Simulation summary

crystal & symmetry & system & method & remark & result & expt. \\
\hline
alpha-cristobalite SiO2 & P4_12_12 & - & MACE-MPA-0 (machine-learned potential) & - & atomic volume 15.5 Å^3/atom & volume 14.35 Å³/atom (diffraction) \\
MoAl5 & P6_322 & - & SCAN & - & DOS within ~0.4 eV of EF 0.194 states/eV per atom & - \\
(0001) TaGe2 surface & P6_222 & 11.2 Å thick & MACE-MPA-0 (machine-learned potential) & - & surface energy γ 1.47 J m-2 & - \\
WMoSi4 & Cmme & (110) surface, 3.9 Å film & rSCAN & doubtful: it includes the strain energy of another functional's geometry & surface energy γ 2.52 J m-2 & - \\